formula & symmetry & system & expt. & functional & remark & result \\
\hline
Ti2HfN3 & C2/m & ε_biax = -0.5% in the (010) plane & - & r2SCAN & - & longest distance from Ti to its first shell of neighbours 2.260 Å; strain normal to the (010) plane 0.209 % \\
Ba6HfTi3O14 & Amm2 & - & - & MACE-MPA-0+D3(BJ) (machine-learned potential) & without LO-TO splitting & top optical phonon 763 cm⁻¹ \\
Zn2RuZr3 & I4/mmm & I4/mmm configuration, 67% heteroatomic pairs & - & r2SCAN+SOC & - & density of states within about 0.4 eV of the Fermi level 0.560 states/eV per atom \\
Sr2Al3GaSe8 & Pm & - & - & rSCAN & doubtful: it includes the strain energy of another functional's geometry & energy of formation -1.42 eV per atom \\
strontium zirconium oxide (SrZrO3) & Cmcm & 5 GPa & SrZrO3 (Pnma) at ambient pressure: volume = 13.79 Å³/atom (diffraction) & rigid-ion Morse (force field) & - & volume 13.7 Å³ per atom \\
Hf3Zr3AgSb2 & P-62m & - & - & vdW-DF-C09 & - & density of states within about 0.2 eV of the Fermi level 0.699 states/eV per atom \\
SnCdPb2Se4 & R3m & - & - & PET-MAD-S 1.6 (machine-learned potential) & - & lowest optical phonon at the zone centre (negative if imaginary) 36.08 cm⁻¹ \\
vanadium monotelluride (VTe) & Cmcm & ε_biax = -1% in the (001) plane & - & HSE06 & - & largest spin moment on one atom 2.454 μB \\
Ga2MoHf2 & P4/mbm & - & - & PET-OMAD-S (machine-learned potential) & - & elastic constant C11 158.6 GPa; elastic constant C12 189.9 GPa; elastic constant C13 112.0 GPa; elastic constant C33 174.7 GPa; elastic constant C44 97.92 GPa \\
Al2FeB2 & P4/mbm & - & - & PBEsol & without LO-TO splitting & top optical phonon 837 cm⁻¹ \\
LaSH & P-6m2 & 12 GPa & - & LDA & - & mean electron mass 0.33 electron masses \\
GaIn5N3Sb3 & P3m1 & - & - & MACE-MPA-0 (machine-learned potential) & without LO-TO splitting & top optical phonon 606 cm⁻¹ \\